With PBEsol, we obtain for Be2HgSe4Zn [Cm, no. 8] a cell volume per atom of 21 Å³/atom. With HSE06, we obtain for a selenium dopant on a tellurium site in AlBiCdTe [R3m, no. 160] (sublattice concentration 1/7) a calculated largest energy gap near the Fermi level of 0.588 eV and a calculated energy separation between the highest filled and lowest empty states of 0.588 eV. Calculations on ordered Cd0.25Zn0.75Se [P-4m2, no. 115] with r²SCANh yield a calculated largest energy gap near the Fermi level of 2.154 eV and a calculated energy separation between the highest filled and lowest empty states of 2.154 eV. Experimentally, Cd0.25Zn0.75Se (alloy, F-43m) has a band gap of 2.46 eV (film, 15 K, photoluminescence). Calculations on AlSc5Zn4(110) surface [P4/mmm, no. 123] (9.3 Å thick film) with PBEsol yield a mean density of states in a window of roughly ±0.2 eV centred on EF of 1.192 states/eV per atom. With PBEsol, we obtain for CrFrK2O4 [I-42m, no. 121] a mean density of states in a window of roughly ±0.2 eV centred on EF of 0.624 states/eV per atom, a spin polarization ratio near the Fermi energy of 100 %, a Voigt–Reuss–Hill shear modulus of 10.71 GPa, an E_VRH of 29.18 GPa, a C11 of 71.35 GPa and a C12 of 18.20 GPa. Calculations on WRu5Al4 [P4/mmm] with r²SCAN yield a lattice parameter a of 3.002 Å and a c-axis lattice parameter of 15.10 Å. With PET-OMat-S (machine-learned potential), we obtain for MnMoSc2 [P4mm, no. 99] a lowest zone-centre optic mode frequency (negative when imaginary) of 118.6 cm-1. Calculations on AgGaOS [I212121, no. 24] with optPBE-vdW (remark: doubtful: it includes the strain energy of another functional's geometry) yield an AgGaS2–AgGaO2 mixing energy (I-42d endmembers as reference) of 16.02 meV per atom.